Simulation summary

compound  symmetry  system  functional  remark  calculated band gap [eV]  observed
Pb3ZrTi2O9 (lead zirconium titanium oxide)  No. 25  (010)-plane biaxial strain: +3%, cell clamped out of plane  GLLB-SC  -  3.7  -
SrPbZr2O6 (strontium lead zirconium oxide)  No. 25  cell parameters taken from BaPbZr2O6  HSE06@PBE  -  4.8  -
Al4P2AsSb  No. 111  -1.2% uniaxial strain parallel to [110]  PBE+D3  -  0.5  -
monoclinic InSe  C2/m  +2.25% biaxial strain in the (010) plane  PBE+D3  doubtful: it relaxed to a cell whose proportions differ from the given one's by over 8%  1.0  unstrained InSe (γ, R3m): band gap 1.26 eV (single crystal, 300 K, direct)
NbWV2O8 (niobium tungsten vanadium oxide)  No. 35  +2.4% biaxial strain parallel to (100)  GGA-PBE  -  0.0  -
Hf3VSSe7  -  sheet, on the lattice of Hf3ZrSSe7  GGA-PBEsol  -  0.0  -
CdGeP2  R3m  at 12 GPa  DFT-LDA  -  0.0  CdGeP2 (I-42d) at ambient pressure: band gap 1.8 eV
HfSi2O6  No. 21  -1.6% biaxial strain parallel to (100)  GGA-PBEsol  -  5.0  -